With PBE+U, we obtain for GdNb$_2$Fe$_{10}$ [Immm, No. 71] a lattice parameter along the a axis of 4.760 Å, a b lattice parameter of 8.641 Å and a unit cell dimension c of 8.731 Å.
Calculations on BaPd$_2$PSb [P4mm, No. 99] (biaxially strained by -1% in the (001) plane) with PBE yield a lattice parameter along the a axis of 4.364 Å, a unit cell dimension c of 6.210 Å, a volumetric mass density of 7.062 g/cm3, a nearest-neighbor distance averaged over all atoms of 2.704 Å, a shortest Sb–X distance (X in the first shell) of 2.746 Å and a longest Sb bond length in the first coordination shell of 2.749 Å.
Calculations on LiAlPI [P6$_3$mc, No. 186] with PBEsol yield a lattice parameter along the a axis of 4.251 Å, a unit cell dimension c of 13.18 Å, a volumetric mass density of 3.088 g/cm3, a nearest-neighbor distance averaged over all atoms of 2.422 Å, a shortest Li–X distance (X in the first shell) of 2.459 Å and a longest Li bond length in the first coordination shell of 2.459 Å.
Calculations on gamma-TeO$_2$ [P2$_1$2$_1$2$_1$, No. 19] (uniaxial [100] strain of +2.4%) with PBE yield a lattice parameter along the a axis of 4.584 Å, a b lattice parameter of 5.106 Å, a unit cell dimension c of 8.799 Å, a volumetric mass density of 5.147 g/cm3, a nearest-neighbor distance averaged over all atoms of 1.898 Å and a shortest Te–X distance (X in the first shell) of 1.882 Å. When TeO2 (P212121) is measured, a = 4.343 Å (single crystal, 296 K, single-crystal X-ray diffraction, on the paper's own axes). When unstrained TeO2 (paratellurite, P41212) is measured, the density is 5.9 g/cm³ (single crystal, 293 K).
Calculations on HfSnO$_4$ [P-3m1, No. 164] (at 2 GPa) with PBE yield a lattice parameter along the a axis of 6.265 Å, a unit cell dimension c of 10.33 Å, a volumetric mass density of 3.416 g/cm3, a nearest-neighbor distance averaged over all atoms of 1.924 Å and an average distance from the Hf site to its 4 nearest neighbors of 1.929 Å.
With r2SCAN, we obtain for W$_2$C [P-31m, No. 162] (biaxially strained by +3% in the (0001) plane) a lattice parameter along the a axis of 5.391 Å, a unit cell dimension c of 4.614 Å, a volumetric mass density of 16.29 g/cm3, a nearest-neighbor distance averaged over all atoms of 2.130 Å, a shortest W–X distance (X in the first shell) of 2.127 Å and a longest W bond length in the first coordination shell of 2.142 Å. When unstrained W2C (hexagonal) is measured, the density is 17.34 g/cm³ (theoretical density). When unstrained W2C (ε-Fe2N type, P-31m) is measured, a = 5.19, c = 4.724 Å (powder, neutron diffraction).
Calculations on CoPtGe$_3$ [Pnma, No. 62] with PBE yield a lattice parameter along the a axis of 16.63 Å, a b lattice parameter of 3.107 Å and a unit cell dimension c of 6.233 Å.
Calculations on LiAg [P3m1, No. 156] (uniaxial [11-20] strain of +1%) with PBE yield a lattice parameter along the a axis of 2.913 Å, a unit cell dimension c of 9.455 Å, a volumetric mass density of 5.425 g/cm3, a nearest-neighbor distance averaged over all atoms of 2.770 Å, a shortest Ag–X distance (X in the first shell) of 2.769 Å and a longest Ag bond length in the first coordination shell of 2.994 Å. As measured, unstrained LiAg (CsCl type, Pm-3m) has a density of 5.99 g/cm³.
Calculations on Hg$_4$SSe$_3$ [P3m1, No. 156] (biaxially strained by +1.2% in the (0001) plane) with r2SCAN yield a lattice parameter along the a axis of 4.384 Å, a unit cell dimension c of 14.04 Å, a volumetric mass density of 7.612 g/cm3, a nearest-neighbor distance averaged over all atoms of 2.651 Å, a shortest Hg–X distance (X in the first shell) of 2.588 Å and a longest Hg bond length in the first coordination shell of 2.704 Å.
With PBEsol, we obtain for CuPt-type InGaP$_2$ (uniaxial [0001] strain of +1.5%) a lattice parameter along the a axis of 3.985 Å, a unit cell dimension c of 19.97 Å, a volumetric mass density of 4.469 g/cm3, a nearest-neighbor distance averaged over all atoms of 2.413 Å, a shortest Ga–X distance (X in the first shell) of 2.365 Å and a longest Ga bond length in the first coordination shell of 2.421 Å.
With PBE, we obtain for YNiGa3 [Pnma] a lattice parameter along the a axis of 8.152 Å, a b lattice parameter of 4.082 Å and a unit cell dimension c of 10.52 Å.
Calculations on VMo$_2$NbO$_8$ [Pmmm, No. 47] (at 3 GPa) with r2SCAN (remark: doubtful) yield a lattice parameter along the a axis of 2.785 Å, a b lattice parameter of 6.776 Å, a unit cell dimension c of 6.851 Å, a volumetric mass density of 5.955 g/cm3, a nearest-neighbor distance averaged over all atoms of 1.958 Å and a shortest V–X distance (X in the first shell) of 1.950 Å.
Calculations on Pt$_4$Zn$_3$Ga$_3$ [P2/m, No. 10] (biaxially strained by +0.8% in the (001) plane) with PBE yield a lattice parameter along the a axis of 5.337 Å, a b lattice parameter of 4.291 Å, a unit cell dimension c of 7.345 Å, a volumetric mass density of 11.71 g/cm3, a nearest-neighbor distance averaged over all atoms of 2.549 Å and a shortest Pt–X distance (X in the first shell) of 2.509 Å.
Calculations on monoclinic Cu$_2$SnS$_3$ (biaxially strained by -3% in the (001) plane) with PBE yield a lattice parameter along the a axis of 6.508 Å, a b lattice parameter of 11.27 Å, a unit cell dimension c of 6.855 Å, a volumetric mass density of 4.768 g/cm3, a nearest-neighbor distance averaged over all atoms of 2.309 Å and a shortest Sn–X distance (X in the first shell) of 2.416 Å. In experiments on Cu2SnS3 (Cc), a = 6.653, b = 11.537, c = 6.665 Å (single crystal, single-crystal X-ray diffraction, on the paper's own axes). In experiments on unstrained Cu2SnS3 (monoclinic, Cc), the density is 4.708 g/cm³ (single crystal, X-ray density).
Calculations on SrPr$_2$CoO$_5$ [I4/mcm, No. 140] with PBE+U yield a lattice parameter along the a axis of 6.780 Å and a unit cell dimension c of 11.59 Å.
Calculations on HfZrO$_4$ [P2$_1$, No. 4] (biaxially strained by +3% in the (010) plane) with PBEsol yield a lattice parameter along the a axis of 5.176 Å, a b lattice parameter of 4.962 Å, a unit cell dimension c of 5.389 Å, a volumetric mass density of 8.008 g/cm3, a nearest-neighbor distance averaged over all atoms of 2.074 Å and a shortest Zr–X distance (X in the first shell) of 2.063 Å.
With PBEsol, we obtain for VW2SiGe5 [Cm] a lattice parameter along the a axis of 12.29 Å, a b lattice parameter of 4.618 Å, a unit cell dimension c of 4.670 Å, a volumetric mass density of 10.36 g/cm3, a nearest-neighbor distance averaged over all atoms of 2.615 Å and a β angle of the conventional unit cell of 101.6 degrees.
With PBEsol, we obtain for MnSe [Cmc2$_1$, No. 36] (uniaxial [010] strain of +2%) a lattice parameter along the a axis of 4.027 Å, a b lattice parameter of 6.958 Å, a unit cell dimension c of 6.632 Å, a volumetric mass density of 4.786 g/cm3, a nearest-neighbor distance averaged over all atoms of 2.465 Å and a shortest Se–X distance (X in the first shell) of 2.465 Å. In the lab, unstrained MnSe (Fm-3m) shows a density of 5.59 g/cm³.
With PBE, we obtain for HfZr$_2$TaN$_4$ [P3m1, No. 156] (biaxially strained by -1% in the (0001) plane) a lattice parameter along the a axis of 3.089 Å, a unit cell dimension c of 22.20 Å, a volumetric mass density of 10.82 g/cm3, a nearest-neighbor distance averaged over all atoms of 2.239 Å, a shortest N–X distance (X in the first shell) of 2.215 Å and a longest N bond length in the first coordination shell of 2.321 Å.
With PBE, we obtain for Cs$_4$InNbBr$_{12}$ [R-3m, No. 166] a lattice parameter along the a axis of 7.997 Å, a unit cell dimension c of 39.26 Å, a volumetric mass density of 3.890 g/cm3, a nearest-neighbor distance averaged over all atoms of 2.865 Å, a shortest Br–X distance (X in the first shell) of 2.547 Å and a longest Br bond length in the first coordination shell of 2.733 Å.
With PBE, we obtain for FeCuHgAl [P4mm] (at 8 GPa) a lattice parameter along the a axis of 2.908 Å, a unit cell dimension c of 6.590 Å, a volumetric mass density of 10.34 g/cm3, a nearest-neighbor distance averaged over all atoms of 2.572 Å and an average distance from the Hg site to its 12 nearest neighbors of 2.818 Å.
With r2SCAN, we obtain for Ga$_2$InN$_3$ [R3, No. 146] (uniaxial [0001] strain of +1.6%) a lattice parameter along the a axis of 5.712 Å, a unit cell dimension c of 16.41 Å, a volumetric mass density of 6.367 g/cm3, a nearest-neighbor distance averaged over all atoms of 1.985 Å, a shortest Ga–X distance (X in the first shell) of 1.927 Å and a longest Ga bond length in the first coordination shell of 2.051 Å.
With PBE, we obtain for GaAl2N3 [P3m1] (+0.5% biaxial strain in the (0001) plane) a lattice parameter along the a axis of 3.173 Å, a unit cell dimension c of 15.26 Å, a volumetric mass density of 4.137 g/cm3, a nearest-neighbor distance averaged over all atoms of 1.921 Å, a shortest N–X distance (X in the first shell) of 1.911 Å and a longest N bond length in the first coordination shell of 1.991 Å.
Calculations on Hf$_2$ZrS$_2$Se$_4$ [Cm, No. 8] (at 8 GPa) with r2SCAN+D3(BJ) yield a lattice parameter along the a axis of 12.85 Å, a b lattice parameter of 3.603 Å, a unit cell dimension c of 8.378 Å, a volumetric mass density of 7.278 g/cm3, a nearest-neighbor distance averaged over all atoms of 2.550 Å and a shortest Zr–X distance (X in the first shell) of 2.514 Å.
Calculations on InGaNAs [P3m1, No. 156] with PBE yield a lattice parameter along the a axis of 3.807 Å, a unit cell dimension c of 6.270 Å, a volumetric mass density of 5.769 g/cm3 and a nearest-neighbor distance averaged over all atoms of 2.159 Å.
Calculations on Zn$_2$AsI [R3m, No. 160] (at 2 GPa) with PBE yield a lattice parameter along the a axis of 4.178 Å, a unit cell dimension c of 21.36 Å, a volumetric mass density of 5.131 g/cm3, a nearest-neighbor distance averaged over all atoms of 2.482 Å and an average distance from the Zn site to the atoms in its nearest-neighbour shell of 2.399 Å.
With PBEsol, we obtain for HfW$_3$Mo$_2$N$_6$ [P-3m1, No. 164] (biaxially strained by +2% in the (0001) plane) a lattice parameter along the a axis of 2.912 Å, a unit cell dimension c of 17.02 Å, a volumetric mass density of 13.37 g/cm3, a nearest-neighbor distance averaged over all atoms of 2.191 Å, a shortest Hf–X distance (X in the first shell) of 2.268 Å and a longest Hf bond length in the first coordination shell of 2.268 Å.
With PBEsol, we obtain for CuFeV2O7 [C2] (+0.8% biaxial strain in the (010) plane) a lattice parameter along the a axis of 6.407 Å, a b lattice parameter of 8.243 Å, a unit cell dimension c of 5.060 Å, a volumetric mass density of 4.276 g/cm3, a nearest-neighbor distance averaged over all atoms of 1.767 Å and a shortest Fe–X distance (X in the first shell) of 1.938 Å.
Calculations on SbTaCl$_8$ [Cmmm, No. 65] (at 1 GPa) with PBE+D3(BJ) yield a lattice parameter along the a axis of 7.185 Å, a b lattice parameter of 9.568 Å, a unit cell dimension c of 7.445 Å, a volumetric mass density of 3.805 g/cm3, a nearest-neighbor distance averaged over all atoms of 2.385 Å and a shortest Ta–X distance (X in the first shell) of 2.303 Å.
With r2SCAN, we obtain for Cu3V2Sb4 [P63/mmc] a lattice parameter along the a axis of 8.520 Å, a unit cell dimension c of 5.258 Å, a volumetric mass density of 7.833 g/cm3, a nearest-neighbor distance averaged over all atoms of 2.622 Å, a shortest Cu–X distance (X in the first shell) of 2.629 Å and a longest Cu bond length in the first coordination shell of 2.860 Å.
Calculations on CuInSe$_2$ [R3m, No. 160] (uniaxial [11-20] strain of -1%) with PBEsol yield a lattice parameter along the a axis of 4.081 Å, a unit cell dimension c of 20.03 Å, a volumetric mass density of 5.844 g/cm3, a nearest-neighbor distance averaged over all atoms of 2.445 Å, a shortest Cu–X distance (X in the first shell) of 2.380 Å and a longest Cu bond length in the first coordination shell of 2.484 Å. As measured, unstrained CuInSe2 (chalcopyrite, I-42d) has a density of 5.77 g/cm³.
Calculations on Ag$_3$Sb [Pmmn, No. 59] with PBEsol yield a lattice parameter along the a axis of 4.813 Å, a b lattice parameter of 5.902 Å, a unit cell dimension c of 5.246 Å, a volumetric mass density of 9.926 g/cm3, a nearest-neighbor distance averaged over all atoms of 2.917 Å and a shortest interatomic distance involving Ag of 2.903 Å. Experiment gives it a = 4.85, b = 5.99, c = 5.24 Å (diffraction, on the paper's own axes). Experiment gives Ag3Sb (dyscrasite) a density of 9.74 g/cm³ (given as specific gravity).